Task: estimate the DFT-LDA result for rocksalt HfN (space group Fm-3m, No. 225).
Answer: DOS within ~0.4 eV of EF 0.295 states/eV per atom, G_VRH 177.9 GPa, polycrystalline Young's modulus (Hill) 448.0 GPa, C11 688.6 GPa, C12 121.2 GPa and C44 128.9 GPa
Measurements on it find a shear modulus of 202 GPa (cubic), a Young's modulus of 420 GPa (ceramic, 298 K, 5% porosity), a C11 of 679 GPa (rock salt), a C12 of 119 GPa (295 K, neutron scattering) and a C44 of 150 GPa (295 K, neutron scattering).

Q: What does GGA-PBEsol give for neutral Sr on the Sb site (Sr_Sb) in SrCuSb (space group P6₃/mmc, No. 194) (supercell size: 24 atoms) (remark: doubtful)?
A: The DOS within ~0.4 eV of EF is 0.420 states/eV per atom.

Task: estimate the revPBE result for α′-FeCo (remark: doubtful).
Answer: DOS within ~0.4 eV of EF 0.637 states/eV per atom and DOS spin polarization near EF -52.93 %

Task: estimate the GGA-PBEsol result for N substituting for C (N_C) in Pb₂CGe (space group R3m, No. 160) (14.3% N-doped).
Answer: DOS within ~0.4 eV of EF 0.324 states/eV per atom

Q: What does SCAN give for SrNi₂As₂ (space group I4/mmm, No. 139) (at a (001) biaxial strain of +3%, indices referred to the ordered structure's axes)?
A: The DOS within ~0.4 eV of EF is 0.524 states/eV per atom.

Task: estimate the r²SCAN result for Al substituting for Ga in Li2AuGa (space group F-43m) (1 in 8).
Answer: DOS within ~0.4 eV of EF 0.291 states/eV per atom

Task: estimate the GGA-PBE result for Bi substituting for Si (Bi_Si) (next to 4 C) in GeSi₂C₂Sn (space group P3m1, No. 156) (1/8 substitution).
Answer: DOS within ~0.4 eV of EF 0.141 states/eV per atom

Task: estimate the GGA-PBEsol result for a neutral vacancy on the N sublattice (V_N) in δ′-Ti₂N (space group I4₁/amd, No. 141) (supercell size: 30 atoms).
Answer: DOS within ~0.4 eV of EF 0.585 states/eV per atom